Computed values

crystal & symmetry & case & functional & result & experimental value \\
\hline
orthorhombic Ag10Te & Cmcm & - & r2SCAN+rVV10 & calculated band gap 0.0 eV & - \\
trigonal Nb2NiBa3O9 & P-3m1 & - & r2SCAN & maximum on-site magnetic moment 1.68 μ_B; magnetization 0.00 T; energy of the lowest non-ferromagnetic order relative to the ferromagnetic state -3 meV per magnetic atom & ordered moment = 1.81 μB (for Ni, 2 K, neutron powder diffraction), saturation moment per atom = 0.1467 μB (polycrystal, in a saturating field, 1.4 K, high-field DC magnetization) \\
VW8In & I4/mmm & - & r2SCAN & net spin moment 0.0 μ_B/atom & - \\
calcite-type InBO3 & - & ion: H, by: interstitial, directions: 3 & a search for hops corrected in HSE06 (with a learned potential, which alone relaxed some or all structures) & 3D migration barrier of interstitial H (HSE06) 1.08 eV & - \\